CsCl-type thallium bromide (Pm-3m), on the r2SCAN+rVV10 structure / G0W0 and the Wannier-Mott model, for the lowest exciton, which may be dark or indirect (remark: with the binding by the Wannier–Mott model) / calculated optical bandgap 3.21 eV; vs experimental value: band gap 2.64 eV (cubic, 4.2 K)
CeMoO₄Cl (Pc), on the r2SCAN+U structure / r2SCAN+U with independent particles and HSE06's gap, where absorption reaches 1 per μm / calculated optical bandgap 2.83 eV
Sr-åkermanite (strontium magnesium disilicate) (P-42₁m), on the r2SCAN structure / r2SCAN with independent particles and HSE06's gap, where absorption reaches 1 per μm (remark: by direct transitions alone, 0.58 eV above the indirect gap) / calculated optical bandgap 6.90 eV; vs experimental value: optical gap 7.0 eV (roughly, between 10 K and room temperature, from the excitation spectra of Eu²⁺)
zinc-blende BeS (F-43m), on the r2SCAN structure / G0W0 and the Bethe-Salpeter equation, for the lowest exciton, which may be dark or indirect (remark: estimated for the indirect exciton, with the direct one at 7.22 eV) / calculated optical bandgap 4.49 eV; vs experimental value: band gap 5.5 eV
Ba₆SbB₃S₁₂ (P2₁/c), on the r2SCAN+rVV10 structure / r2SCAN+rVV10 with independent particles and HSE06's gap, where absorption reaches 1 per μm / calculated optical bandgap 3.44 eV
orthorhombic Sb2Se3 (Pnma), on the r2SCAN+rVV10 structure / r2SCAN with spin-orbit coupling, by independent particles and with the shift to HSE06's gap, where absorption reaches 1 per μm / calculated optical bandgap 1.38 eV; vs experimental value: band gap 1.16 eV (indirect, optical absorption threshold)
Tl4CdI6 (P4/mnc), on the r2SCAN+rVV10 structure / r2SCAN+rVV10 with independent particles and HSE06's gap, where absorption reaches 1 per μm / calculated optical bandgap 3.15 eV; vs experimental value: band gap 2.8 eV
antifluorite potassium telluride, on the r2SCAN+rVV10 structure / r2SCAN+rVV10 with independent particles and HSE06's gap, where absorption reaches 1 per μm (remark: by direct transitions alone, 0.06 eV above the indirect gap) / calculated optical bandgap 3.06 eV
tellurantimony (antimony telluride), on the r2SCAN+rVV10 structure / G0W0 and the Wannier-Mott model, for the lowest exciton, which may be dark or indirect (remark: with the binding by the Wannier–Mott model) / calculated optical bandgap 0.45 eV; vs experimental value: band gap 0.3 eV (rhombohedral)
TlInP₂Se₆ (P-1), on the r2SCAN+rVV10 structure / G0W0 and the Wannier-Mott model, for the lowest exciton, which may be dark or indirect (remark: estimated for the indirect exciton, with the direct one at 2.46 eV, and with the binding by the Wannier–Mott model) / calculated optical bandgap 2.34 eV
ferroelectric lithium niobate (R3c), on the r2SCAN structure / r2SCAN with independent particles and G0W0's gap, where absorption reaches 1 per μm (remark: by direct transitions alone, 0.06 eV above the indirect gap) / calculated optical bandgap 5.44 eV; vs experimental value: band gap 4.0 eV (approximate)
NaAsS₂ (P2₁/c), on the r2SCAN structure / G0W0 and the Bethe-Salpeter equation, for the lowest exciton, which may be dark or indirect / calculated optical bandgap 2.24 eV; vs experimental value: band gap 2.23 eV
lithium metagermanate (Cmc2₁), on the r2SCAN structure / r2SCAN with independent particles and HSE06's gap, where absorption reaches 1 per μm (remark: by direct transitions alone, 0.08 eV above the indirect gap) / calculated optical bandgap 5.75 eV; vs experimental value: optical gap 6.0 eV
2H-tin disulfide (P-3m1), on the r2SCAN+rVV10 structure / G0W0 and the Bethe-Salpeter equation, for the lowest exciton, which may be dark or indirect (remark: estimated for the indirect exciton, with the direct one at 2.69 eV) / calculated optical bandgap 2.30 eV; vs experimental value: band gap 2.31 eV
NaLuS2 (R-3m), on the r2SCAN structure / G0W0 and the Bethe-Salpeter equation, for the lowest exciton, which may be dark or indirect (remark: estimated for the indirect exciton, with the direct one at 4.58 eV) / calculated optical bandgap 3.52 eV
Sr₂SnSe₅ (P2₁2₁2), on the r2SCAN+rVV10 structure / G0W0 and the Wannier-Mott model, for the lowest exciton, which may be dark or indirect (remark: with the binding by the Wannier–Mott model) / calculated optical bandgap 1.95 eV
Na₂CdGe₂Se₆ (Cc), on the r2SCAN+rVV10 structure / G0W0 and the Bethe-Salpeter equation, for the lowest exciton, which may be dark or indirect / calculated optical bandgap 2.78 eV
LiSrBO₃ (P2₁/c), on the r2SCAN structure / r2SCAN with independent particles and HSE06's gap, where absorption reaches 1 per μm (remark: by direct transitions alone, 0.89 eV above the indirect gap) / calculated optical bandgap 7.12 eV; vs experimental value: LiSrBO3 (P21/c): optical gap 5.81 eV (powder, sol-gel phosphor host, Gd-doped samples studied, diffuse reflectance)
spinel CoCr2O4 (Fd-3m), on the r2SCAN+U structure / r2SCAN+U with independent particles and G0W0's gap, where absorption reaches 1 per μm / calculated optical bandgap 2.75 eV; vs experimental value: band gap 2.5 eV (single crystal, 10 K, optical conductivity onset from reflectivity)
AgCd2GaS4 (Pmn21), on the r2SCAN structure / r2SCAN with independent particles and HSE06's gap, where absorption reaches 1 per μm / calculated optical bandgap 2.31 eV; vs experimental value: optical gap 2.15 eV (orthorhombic, 300 K)
zinc blende indium phosphide, on the r2SCAN+rVV10 structure / r2SCAN+rVV10 with independent particles and HSE06's gap, where absorption reaches 1 per μm / calculated optical bandgap 1.46 eV; vs experimental value: band gap 1.34 eV (298 K)
α-germanium monosulfide, on the r2SCAN+rVV10 structure / r2SCAN+rVV10 with independent particles and r2SCAN+rVV10's gap, where absorption reaches 1 per μm / calculated optical bandgap 1.97 eV; vs experimental value: band gap 1.77 eV (298 K)
CsYZnSe₃ (Cmcm), on the r2SCAN+rVV10 structure / G0W0 and the Bethe-Salpeter equation, for the lowest exciton, which may be dark or indirect / calculated optical bandgap 3.44 eV; vs experimental value: band gap 2.41 eV (orthorhombic, single crystal, (010) face)
zinc antimonate (P4₂/mnm), on the r2SCAN structure / r2SCAN with independent particles and HSE06's gap, where absorption reaches 1 per μm / calculated optical bandgap 3.55 eV; vs experimental value: band gap 3.35 eV (powder, UV-vis diffuse reflectance)